Calculated properties

With HSE06+D3(BJ), we obtain for orthorhombic InAlO3 (indium aluminum oxide) (Cmc2_1, orthorhombic) a calculated electronic band gap of 4.21 eV.
With PET-OMat-S (machine-learned potential), we obtain for tetragonal Re3Si4 (rhenium silicide) (I4/mmm, tetragonal) (remark: without LO-TO splitting) a top zone-centre optical mode of 418 1/cm.
With GGA-PBEsol, we obtain for rhombohedral intermetallic Hf3ZrNi2Ga6 (R3m, rhombohedral) a bulk modulus of 145 GPa.
Calculations on trigonal Pb2CdI6 (lead cadmium iodide) (P-31m, trigonal) with rVV10 yield a conduction-band effective mass of 0.41 m₀.
With DFT-LDA, we obtain for rhombohedral As1 Cd1 I1 Sr1 (R-3m, rhombohedral) a hole eff. mass (directional harmonic avg.) of 0.254 m₀.
With SevenNet-l3i5 (machine-learned potential), we obtain for SrSi2-type BaSi2 (remark: without LO-TO splitting) a top zone-centre optical mode of 231 1/cm. In experiments on BaSi2 (orthorhombic, Pnma), the highest zone-centre phonon is 486 cm⁻¹ (film, Raman microscopy).
With SevenNet-l3i5 (machine-learned potential), we obtain for trigonal BaLaNi2Sb2 (barium lanthanum nickel antimonide) (P-3m1, trigonal) a bulk modulus of 62 GPa.
Calculations on orthorhombic Sc2NiZnSi2 (scandium nickel zinc silicide) (Pmm2, orthorhombic) with BLYP yield a density of states within about 0.2 eV of the Fermi energy of 0.538 states/eV per atom.
With mBEEF, we obtain for LaPtPdIn (R3m) a calculated electronic band gap of 0.00 eV.
Calculations on tetragonal Bi4 Ge1 Mg2 Si1 (I-4, tetragonal) with r2SCAN meta-GGA yield a min. optical phonon freq. at Γ (imag. as negative) of 29.10 1/cm.
With DFT-LDA, we obtain for trigonal Ge1 Mg1 N2 (P3m1, trigonal) (-3% strain along [0001], no Poisson relaxation) a calculated electronic band gap of 0.34 eV. Measurements on Ge1 Mg1 N2 (Pna21) find a band gap of 4.28 eV (film, optical transmittance).
Calculations on trigonal C5 Si4 Zr1 (P3m1, trigonal) with optB88-vdW yield a formation energy of -0.14 eV atom⁻¹.
Calculations on trigonal Pt1 S2 Se2 Sn1 (P3m1, trigonal) with optB88-vdW (remark: doubtful: it includes the strain energy of another functional's geometry) yield a formation energy of -0.41 eV atom⁻¹.
Calculations on orthorhombic Cd1 Ge1 O4 Zn1 (Imma, orthorhombic) with PET-OMat-S (machine-learned potential) yield a min. optical phonon freq. at Γ (imag. as negative) of 61.73 1/cm.
With DFT-LDA, we obtain for rhombohedral ZnS (zinc sulfide) (R3m, rhombohedral) ((0001)-plane biaxial strain: +1.5%) a cell volume per atom of 19.1 Å³ per atom. When unstrained ZnS (10-layer polytype, P63mc) is measured, the volume is 19.76 Å³/atom (diffraction).
Calculations on tetragonal CsKSe (cesium potassium selenide) (P4/nmm, tetragonal) with GGA-PBEsol yield a Debye temperature derived from elastic moduli of 137.1 K.
With PET-OMAD-S (machine-learned potential), we obtain for trigonal Mg2YAs2 (magnesium yttrium arsenide) (P-3m1, trigonal) (remark: without LO-TO splitting) a top zone-centre optical mode of 290 1/cm.
With SCAN, we obtain for trigonal C1 N4 Nb2 Ta3 (P3m1, trigonal) a calculated electronic band gap of 0.00 eV.
With HSE06 hybrid DFT, we obtain for cubic intermetallic TiAgSn (F-43m, cubic) (constrained to the ScAgSn lattice) a magnetic moment per atom of 0.35 μB per atom.
With HSE06 hybrid DFT, we obtain for monoclinic Ge6 S1 Te5 (C2/m, monoclinic) a calculated direct band gap of 0.414 eV.
With r2SCAN meta-GGA, we obtain for ZrNi2As2 (P-3m1) a cell volume per atom of 16.1 Å³ per atom.
With r2SCAN meta-GGA, we obtain for orthorhombic ordered Ta1.5Nb0.5Co (Fmm2, orthorhombic) a formation energy of -0.17 eV atom⁻¹.
With HSE06 hybrid DFT, we obtain for triclinic In2 O3 S3 Si2 (P1, triclinic) (+2% strain applied along the [001] axis) a calculated electronic band gap of 2.71 eV.
With GFN1-xTB (tight binding), we obtain for monoclinic InGa3AlP5 (indium gallium aluminum phosphide) (Cm, monoclinic) a ΔE_mix vs. Imm2 Ga4AlP5 and Imm2 In4AlP5 of -70.36 meV per atom.